Simulation summary

At the r²SCAN level, Cs2LiInCl6 (Fm-3m) shows a volume of 28 Å^3/atom. Experiment gives Cs2LiInCl6 (R-3m) a volume of 28.02 Å³/atom (diffraction).
According to GGA-PBE, ordered Ge₀.₇Si₀.₃ (R3m) (under 1 GPa pressure) has a volume of 22 Å^3/atom.
At the mBJ level, CaSrTi₂O₆ (Amm2) shows a calculated bandgap energy of 3.1 eV.
According to r²SCAN, Sc₂TaVO₈ (I4̄) (biaxially strained by +3% in the (001) plane) (remark: doubtful) has a harmonic average of the effective mass of holes over crystal directions of 2.103 m_0 and an energy relative to the unstrained structure of 22.00 meV per atom.
According to GGA-PBEsol, LaGa₆ (P4/nbm) has a N(E) within ~0.4 eV of E_F of 0.232 states/eV per atom.
At the r²SCAN level, CsCl-type NiBe shows a N(E) within ~0.2 eV of E_F of 0.461 states/eV per atom, a mean Fermi speed of 4.585 10⁵ m/s, a Hill-averaged shear modulus G_H of 104.7 GPa, a polycrystalline Young's modulus (Hill) of 266.9 GPa, an elastic constant C44 of 153.3 GPa and a m.p. of 1919 K. Measurements on NiBe (Pm-3m) find a Young's modulus of 186 GPa (B2) and a melting point of 1470 °C.
According to GFN1-xTB (tight binding), SC16 GaAs has a lowest optical-branch frequency at the BZ center (negative for an imaginary mode) of 52.46 cm-1.
At the GFN1-xTB (tight binding) level, AlB₇N₆P₂ (Pm) shows a N(E) within ~0.4 eV of E_F of 0.165 states/eV per atom.